compound; space group; system; measured; theory; remark; volume [Å³ per atom]
NaLiB2F8; #38; -0.5% biaxial strain in the (010) plane; -; PET-MAD-S 1.6 (machine-learned potential); -; 10.9
CaMgOS; #160; -; -; PBE; -; 16.2
PdPt2; #71; -; -; PBEsol; -; 14.8
alpha-GeTe; R3m; at 4.5 GPa; GeTe (Fm-3m) at ambient pressure: volume = 26.81 Å³/atom (diffraction); PBEsol; -; 24.1
TiSi; Fm-3m; -; -; PW91; -; 16.6
SrZrAu2Ga2; #44; at 0.5 GPa; -; PBE; -; 21.7
TiW; #221; +1.2% uniaxial strain along [111]; -; SevenNet-0 (machine-learned potential); -; 15.8
Na6NiO4; #36; -; -; PBE+U; -; 13.6
Rb2AuInBr6; #225; -; -; LDA; -; 31.1
Ge2BiSbTe5; R3m; -1.5% biaxial strain in the (0001) plane; -; rev-vdW-DF2; -; 30.7
Si2CGe; #8; +1% uniaxial strain along [100]; -; PBE; -; 15.0
RbHoFeF6; #74; -; -; PBE+U; -; 19.7
Heusler VMn2Al; -; -; -; r²SCAN; doubtful; 13.9
MnCoNi2; #47; +0.75% uniaxial strain along [010]; -; MEAM (force field); -; 11.3
AsSb3Se3Te3; R3m; -; -; SevenNet-0+D3(BJ) (machine-learned potential); -; 28.0
LaLu5Al2O12; #8; -; -; PBEsol; -; 12.7
Pb4Sb2S5Te2; R-3m; -0.8% uniaxial strain along [1-100]; -; r2SCAN+rVV10; -; 27.6
InGa2AlSb4; #160; +1% biaxial strain in the (11-20) plane; -; PBE+D3; -; 31.9
FeCo3; Cmmm; +1.5% uniaxial strain along [001]; -; PBEsol; -; 10.8
NiPS3; #12; -; -; LDA; -; 17.0
Ge2BiGaTe5; #156; -1.5% biaxial strain in the (0001) plane; -; LDA; -; 27.2
B4N3As; #187; -; -; r2SCAN+D3(BJ); -; 11.4
GaAlO3; #167; -; -; PET-MAD-S 1.6 (machine-learned potential); -; 9.2
FeGa2Te4; P-42m; -; -; PBE; -; 31.2